First-principles data

Within WC, Mg2CdHgTe4 in P3m1 is found to have a formation enthalpy of -0.54 eV atom⁻¹.
Sc2CaSnO6 in R3 was studied in HSE06+BSE, where its binding energy E_b of the lowest-energy direct exciton equals 0.619 eV, its lowest bright exciton energy equals 4.852 eV and its RI at 589 nm (incl. excitons) equals 2.066.
NaHf2N3 in P-3m1 (+1% biaxial strain in the (0001) plane) was studied in GGA-PBEsol (remark: without LO-TO splitting), where its top zone-centre optical mode equals 623 cm^-1.
In2La4CaSrN2 in #139 (+1.2% strain applied along the [110] axis) was studied in r²SCAN, where its electronic density of states near the Fermi level (within about 0.2 eV) equals 0.397 states/eV per atom, its elastic strain energy equals 1.193 meV per atom and its σ_uniaxial (tensile > 0) equals 1.197 GPa.
AlGa3Zn2O8 in #166 was studied in GGA-PBEsol, where its m_h* (harmonic average over directions) equals 1.876 m_e, its isotropic shear modulus μ (Hill approximation) equals 86.82 GPa, its E_VRH equals 226.1 GPa, its stiffness matrix element C11 equals 329.0 GPa and its stiffness matrix element C12 equals 137.2 GPa.
Within HSEsol, HfBa6O8 in #225 is found to have a theoretical minimum direct energy gap of 3.733 eV.
Within HSE06, CrTa4 in #166 (remark: without LO-TO splitting) is found to have a top zone-centre optical mode of 258 cm^-1.
PdFe4Zr in #216 was studied in MACE-MPA-0 (machine-learned potential), where its formation enthalpy equals -0.21 eV atom⁻¹.
Within PBEsol+SOC, Ga3GdO6 in #146 (-1.2% strain applied along the [0001] axis) is found to have a max. atomic spin moment m_s of 6.737 μB and a max. abs. orbital moment on a single atom of 0.018 μB.
ordered Al0.5Ga1.5Te3 in #1 was studied in LMBJ, where its m_h* (harmonic average over directions) equals 0.667 m_e.
Within GGA-PBEsol, InAgHf in #194 is found to have a formation enthalpy of -0.13 eV atom⁻¹.
zinc silicon arsenide in #160 (at a pressure of 3 GPa) was studied in HSE06, where its frequency of the lowest Γ-point optical mode (negative values denote imaginary frequencies) equals 62.52 cm^-1.
Within HSE06, Al2Ag6Ca3Sr in #160 is found to have a mean atomic volume of 22.7 Å³ per atom.
Within GGA-PBEsol, Al3Ni2Nb in #123 is found to have a mean atomic volume of 13.2 Å³ per atom.
Within GGA-PBEsol, HfCu2Se3 in #12 is found to have a transverse acoustic velocity v_T in polycrystalline form of 1.874 km/s and a Debye temperature Θ_D from the average sound velocity of 229.3 K.
Within PBEsol+DMFT, molybdenum dinitride in #194 (+0.8% strain applied along the [1-100] axis) is found to have a highest long-lived on-site d-electron moment in the paramagnetic (PM) phase of 0.064 μB and a largest instantaneous d-shell moment m_inst of 1.669 μB.
MoScN3 in #63 was studied in PET-OMAD-S (machine-learned potential), where its bulk modulus B_0 equals 164 GPa.
Na2CsSbO4 in #121 was studied in LDA, where its theoretical minimum direct energy gap equals 2.377 eV.
titanium diselenide in #166 was studied in rVV10, where its mean atomic volume equals 23.2 Å³ per atom. As measured, TiSe2 (P-3m1) has a volume of 21.80 Å³/atom (diffraction).
Co2V in #71 (in the WCo2 lattice) was studied in PBEsol+DMFT, where its highest long-lived on-site d-electron moment in the paramagnetic (PM) phase equals 0.463 μB, its largest instantaneous d-shell moment m_inst equals 1.907 μB and its quasi-particle mass in units of the bare band mass equals 1.741.
Within HSE06, Ti2Zn2C in R-3m is found to have an electronic density of states near the Fermi level (within about 0.2 eV) of 0.329 states/eV per atom.
TiRu2AgAl2 in Cmmm was studied in PET-OMAD-S (machine-learned potential), where its formation enthalpy equals -0.49 eV atom⁻¹.
Sn2ZrS5Se in #156 (-0.8% equibiaxial strain in (0001)) was studied in HSE06+D3(BJ) (remark: without LO-TO splitting), where its top zone-centre optical mode equals 377 cm^-1.
Within GGA-PBEsol, Ca2Pt2Sn in Immm (remark: without LO-TO splitting) is found to have a top zone-centre optical mode of 205 cm^-1.
GaAl2MoSc2 in #12 (shear strain of +1.8% between the [010] and [100] directions) was studied in LDA, where its electronic density of states near the Fermi level (within about 0.2 eV) equals 0.757 states/eV per atom, its elastic strain energy equals 1.495 meV per atom and its shearing stress (τ) equals 1.589 GPa.
Within GGA-PBEsol, Pb2K2S3 in #12 is found to have a bulk modulus B_0 of 18 GPa.
Nb4CN in #12 was studied in MS-PBEl (remark: doubtful: it includes the strain energy of another functional's geometry), where its formation enthalpy equals -0.66 eV atom⁻¹.
dimanganese arsenide in #129 (+3% axial strain along [100] at fixed cross-section) was studied in r²SCAN, where its mean nearest-neighbour distance equals 2.587 Å, its shortest Mn nearest-neighbour distance equals 2.577 Å and its distance from Mn to its farthest first-shell neighbor equals 3.502 Å.
Within HSE06, stannite CdCu2SiTe4 in #121 (-3% strain applied along the [100] axis) is found to have a theoretical VBM–CBM gap of 1.27 eV.
TiNb4AlC2 in P-6m2 was studied in TM, where its mean atomic volume equals 14.7 Å³ per atom.
In3GaPAs3 in P3m1 was studied in PET-OMat-S (machine-learned potential), where its formation enthalpy equals -0.24 eV atom⁻¹.
TiSi3C4 in #156 (+0.8% strain applied along the [1-100] axis) was studied in PBEsol on HSE06 bands + SOC (remark: doubtful), where its mean mobility of electrons over crystal directions at 300 K equals 132.1 cm² V⁻¹ s⁻¹, its μ_n (∥ stress, 300 K) equals 196.5 cm² V⁻¹ s⁻¹ and its average μ_e perpendicular to the stress direction at T = 300 K equals 99.90 cm² V⁻¹ s⁻¹.